With r2SCAN meta-GGA, we obtain for Mg2Cd (I4_1/amd, #141) an atomic volume of 21.4 A^3/atom.

Calculations on ScPtAs (F-43m) with r²SCAN+D4 yield an atomic volume of 19.0 A^3/atom.

With r2SCAN meta-GGA, we obtain for Mo6SiP8 (P31m, #157) an atomic volume of 15.6 A^3/atom.

Measurements on SrBi2O6 (P-31m) find a volume of 15.77 Å³/atom (diffraction). Calculations on SrBi2O6 (P-31m, #162) with r2SCAN meta-GGA yield an atomic volume of 16.0 A^3/atom.

In the lab, LuRh3B (Pm-3m) shows a volume of 14.16 Å³/atom (diffraction). With r²SCAN+rVV10, we obtain for LuRh3B (Pm-3m) an atomic volume of 14.1 A^3/atom.

Calculations on CaGeP2S6 (Pc, #7) with r²SCAN+rVV10 yield an atomic volume of 21.7 A^3/atom.

Calculations on Pt5PbGe (P4/mmm, #123) with r2SCAN meta-GGA yield an atomic volume of 16.9 A^3/atom.

With r2SCAN meta-GGA, we obtain for KNa2B3O6 (C2, #5) an atomic volume of 12.0 A^3/atom.